compound & case & measured & functional & theoretical band gap [eV] \\
\hline
orthorhombic WP2 & +1% biaxial strain in the (100) plane & unstrained WP2 (Cmc21): band gap 0 eV (a metal, no gap) & mTASK & 0.0 \\